We ran SCAN+rVV10 on the (11-20) surface of MgCuP (P63mc) (11.8 Å film) and found that its electron affinity is 2.95 eV.

We ran HSE06 hybrid DFT on Al replacing As (AlAs) in BaTaRuAs2 (No. 119) (on 1 of 10 sublattice sites) and found that its substitution energy is 1.72 eV.

We ran optB88-vdW on the (010) surface of ScSbTe (Pnma) (6.1 Å film) and found that its work function is 4.56 eV.

We ran DFT (PBEsol) on the neutral C vacancy (VC) (site 2 of 3) in TiNb3C3 (No. 160) (28-atom supercell, referenced to the pure elements) and found that its defect formation energy is 1.70 eV.

When Pb replacing In (PbIn) in InGaAlN3 (No. 186) (on 1 of 8 sublattice sites) is calculated with HSE06 hybrid DFT, the computed widest gap near the Fermi level is 1.253 eV and the computed gap between filled and empty levels is 0.000 eV.

When a Cr2Pd6Ni(001) slab (No. 69) (film 11.6 angstroms in thickness) is calculated with DFT (PBEsol) (remark: not the ground state), the density of states within about 0.2 eV of the Fermi level is 1.346 states/eV per atom, the spin polarisation near the Fermi level is 68.90 % and the largest spin moment on one atom is 2.932 μB.

When Mn replacing Ge (MnGe) in cubic indium digermanate (on 1 of 8 sublattice sites) is calculated with r2SCAN meta-GGA, the substitution energy is -0.64 eV.

We ran DFT (PBEsol) on LaRhGa5 (P4/mmm) and found that its density of states within about 0.4 eV of the Fermi level is 0.347 states/eV per atom.

When the (100) surface of LaSc2Ga2 (I4/mmm) (4.4 Å film) is calculated with rMS-RPBEl, the density of states within about 0.2 eV of the Fermi level is 1.105 states/eV per atom.

When Li replacing Mg (LiMg) (4-fold site) in ordered Mg2.5Zn0.5Ga (No. 194) (on 1 of 30 sublattice sites) is calculated with r2SCAN meta-GGA, the density of states within about 0.4 eV of the Fermi level is 0.249 states/eV per atom.

We ran TASK on a (11-20) film of YbHg2 (about 10 Å thick, with Mg for the outermost Hg) (remark: doubtful) and found that its density of states within about 0.2 eV of the Fermi level is 0.647 states/eV per atom.

We ran DFT-LDA on a Nb4Ru5Co(110) slab (No. 12) (film 11.9 angstroms in thickness) (remark: doubtful: it includes the strain energy of another functional's geometry) and found that its surface energy is 3.23 J/m2.

When an Ag2S3(100) slab (No. 43) (film 12.0 angstroms in thickness) is calculated with PBEsol+D3, the electron affinity is 4.37 eV.

We ran RS-DDH on neutral O at an interstitial site (O(i)) in ordered Ga0.75Al0.25P0.5As0.5 (No. 38) (simulation box of 32 atoms) and found that its computed widest gap near the Fermi level is 1.919 eV and its computed gap between filled and empty levels is 1.919 eV.

In the lab, CrSi2 (P6422) shows a volume of 12.02 Å³/atom (diffraction). We ran PET-OMat-S (machine-learned potential) on chromium disilicide (No. 70) and found that its volume is 11.9 Å³/atom.

When K5AuO2Te (No. 123) is calculated with r2SCAN meta-GGA, the elastic constant C33 is 60.22 GPa, the elastic constant C44 is 8.27 GPa, the Poisson's ratio (Hill average) is 0.292, the longitudinal speed of sound in a polycrystal is 3.474 km/s, the transverse speed of sound in a polycrystal is 1.883 km/s and the elastic Debye temperature is 202.0 K.

When Sc replacing Ta (ScTa) in Ta2RhAl3 (No. 194) (on 1 of 12 sublattice sites) is calculated with r2SCAN meta-GGA, the lattice constant a is 5.157 Å, the lattice constant c is 8.002 Å, the mean distance from the doped site to its 16 nearest neighbours is 3.035 Å and the change in volume per atom is 0.970 %.

When the neutral Al vacancy (VAl) (6-fold site) in Sc3Cu2Al7 (No. 12) (36-atom supercell, referenced to the pure elements) is calculated with r2SCAN meta-GGA, the defect formation energy is 1.83 eV.

When a neutral Al antisite on the Ag site (AlAg) (site 3 of 3) in Ag5Al (No. 123) (24-atom supercell, Ag-rich conditions) is calculated with rVV10 (remark: doubtful: it includes the strain energy of another functional's geometry), the defect formation energy is -0.23 eV.

When Sc replacing Ti (ScTi) in Ti3Ir2In3 (No. 189) (on 1 of 9 sublattice sites) is calculated with SOGGA, the density of states within about 0.4 eV of the Fermi level is 0.509 states/eV per atom.

We ran MACE-MPA-0 (machine-learned potential) on the neutral La vacancy (VLa) (site 1 of 2) in La2Pd2PAsO2 (No. 99) (32-atom supercell, referenced to the pure elements) and found that its defect formation energy is 7.58 eV.

We ran HSE06 hybrid DFT on W substituting for In in rock-salt InP (Fm-3m) (1 in 16) (remark: doubtful: it includes the strain energy of another functional's geometry) and found that its substitution energy is 0.51 eV.

When a PdAuSnSb(11-20) slab (No. 156) (film 8.4 angstroms in thickness) is calculated with HSE06 hybrid DFT (remark: doubtful: it includes the strain energy of another functional's geometry), the surface energy is 0.75 J/m2.

We ran r2SCAN meta-GGA on As substituting for O (next to 2 V) in HfV2O7 (Pa-3) (1 in 28) and found that its lattice constant a is 8.866 Å, its mean distance from the doped site to its 2 nearest neighbours is 2.288 Å and its change in volume per atom is -0.258 %.

We ran HSE06 hybrid DFT on an Y3Fe4Ga4(001) slab (No. 217) (film 3.6 angstroms in thickness) and found that its density of states within about 0.2 eV of the Fermi level is 0.420 states/eV per atom, its spin polarisation near the Fermi level is 62.54 % and its largest spin moment on one atom is 2.922 μB.

When the (100) surface of Y4N3 (I4/mmm) (4.9 Å film) is calculated with HSEsol, the density of states within about 0.2 eV of the Fermi level is 0.593 states/eV per atom.

We ran HISS on a TaMoNiAl(110) slab (No. 216) (film 6.5 angstroms in thickness) and found that its work function is 4.58 eV.

When a La2Ir2Pt2P3(100) slab (No. 119) (film 6.1 angstroms in thickness) is calculated with HISS, the computed band gap is 0.00 eV.

We ran DFT (PBEsol) on Sn substituting for In (next to 2 P and 2 Sb) in In4PAsSb2 (P-4m2) (1 in 16) and found that its computed gap between filled and empty levels is 0.000 eV.

When the neutral Na vacancy (VNa) in NaHgF3 (No. 161) (simulation box of 40 atoms) is calculated with HSE06 hybrid DFT, the computed gap between filled and empty levels is 0.000 eV.

We ran r2SCAN meta-GGA on the neutral Pt vacancy (VPt) in Ru3Pt2 (No. 139) (simulation box of 25 atoms) and found that its mean outward shift of the defect site's first shell of neighbours is -0.034 Å and its largest shift of a host atom is 0.082 Å.

We ran OFR2 on CaNi4Ga6 (P-6m2) and found that its density of states within about 0.4 eV of the Fermi level is 0.391 states/eV per atom.